Nb2VCN2 (Amm2, no. 38) by revTPSS → calculated band gap 0.0 eV
ordered CdSe0.5Te0.5 (R3m, no. 160), neutral missing cadmium atom (next to 3 Se and 1 Te), 28-atom cell, chemical potentials of the pure elements by r²SCAN → defect formation enthalpy ΔH_f 3.2 eV
K4HgP2 (R-3m), (11-20) surface, 11.2 Å film by HSE06@PBE → E_vac − E_VBM 3.1 eV
FePtNi6 (Fm-3m, no. 225), copper substituting for iron, 1-in-4 replacement by AM05 → density of states within about 0.4 eV of the Fermi energy 1.187 states/eV per atom, spin polarisation near the Fermi level -53.93 %, total spin magnetic moment of the cell 24.98 Bohr magnetons, highest spin magnetic moment among all atomic sites 2.948 Bohr magnetons
ordered Si0.5Ge0.5CO4 (P1, no. 1) by GGA-PBEsol → mean bond length at the Ge site for 4-fold coordination 1.762 angstrom
MgCd2Cl6 (P-31m, no. 162), 2D slab, 3L by PBEsol+D3(BJ) → calculated minimum direct energy gap 3.849 eV
ordered Mg0.5Cd0.25Zn0.25Te (P1, no. 1), aluminum substituting for zinc (site 2 of 2), 1-in-4 replacement by GGA-PBE → lattice parameter a 8.763 angstrom, cell length b 8.770 angstrom, unit-cell parameter c 9.136 angstrom, ⟨d_NN⟩ (dopant site, 4-fold coordination) 2.743 angstrom, volumetric strain based on volume per atom 0.928 %
NbWS4 (P-6m2, no. 187), neutral missing sulfur atom (next to 3 W), 24-atom supercell by PBE+D3(BJ) → density of states within about 0.4 eV of the Fermi energy 0.421 states/eV per atom
Ti2HfCN2 (Immm) by r²SCAN → ΔE_f -1.7 eV/atom
PtSeTe (P3m1, no. 156) by GGA-PBEsol → lattice parameter a 3.916 angstrom, unit-cell parameter c 4.937 angstrom
Cu3Au-type MnPt3(111) surface, 15.6-Å-thick slab by r²SCAN (remark: doubtful) → density of states within about 0.2 eV of the Fermi energy 0.708 states/eV per atom, spin polarisation near the Fermi level 8.55 %
C (Fd-3m), N substituting for C, 1 in 54 by GGA-PBE → lattice parameter a 3.575 angstrom, ⟨d_NN⟩ (dopant site, 4-fold coordination) 1.603 angstrom, volumetric strain based on volume per atom 0.369 %
Ag2MgGeTe4 (Ama2, no. 40) by GGA-PBEsol → ΔE_f -0.2 eV/atom
NbSnS2Se2 (P2/m, no. 10), phosphorus substituting for sulfur, 1-in-8 replacement by GGA-PBE (remark: doubtful: it includes the strain energy of another functional's geometry) → substitutional energy 1.4 eV
ordered Hf0.5Zr0.5PtSe4 (C2/m, no. 12) by PBE+D3(BJ) → ΔE_f -0.8 eV/atom
Co2NiSi6(11-20) surface (P-3m1, no. 164), 7.5-Å-thick slab by GGA-PBEsol → surface formation energy 1.9 J/m²
ordered In0.8Ga0.2Sb(100) surface (I-4m2, no. 119), 9.3-Å-thick slab by r2SCAN+D3(BJ)-ATM (remark: doubtful: it includes the strain energy of another functional's geometry) → surface formation energy 0.5 J/m²
InAlGaAs3(110) surface (C222_1, no. 20), 11.0-Å-thick slab by r²SCAN (remark: doubtful: it includes the strain energy of another functional's geometry) → surface formation energy 1.3 J/m²
hexagonal GeSb4Te7 (P-3m1), neutral Te vacancy (site 3 of 4), 36-atom cell, from the pure elements by MACE-MPA-0 (machine-learned potential) → defect formation enthalpy ΔH_f 1.1 eV
orthorhombic SnSe (Pnma, no. 62), 2D slab, 4L by HSE06@PBE → CBM depth below vacuum 3.5 eV; vs measured: SnSe (orthorhombic (GeS-type, Pnma)): electron affinity 4.03 eV ((100) face, photoemission plus optical absorption)
beta-WC by PET-MAD-S 1.6 (machine-learned potential) → K_0 337 GPa; vs measured: WC (α-WC, P-6m2): bulk modulus 443 GPa
BaSi, slab cut parallel to the (001) plane, thickness t ≈ 10 Å by GGA-PBE → density of states within about 0.2 eV of the Fermi energy 0.738 states/eV per atom
InTiF4 (P-43m, no. 215) by r²SCAN → highest spin magnetic moment among all atomic sites 0.914 Bohr magnetons
ordered Hf0.5Ti0.5S2(010) surface (Cmmm, no. 65), 4.2-Å-thick slab by rSCAN → calculated band gap 0.0 eV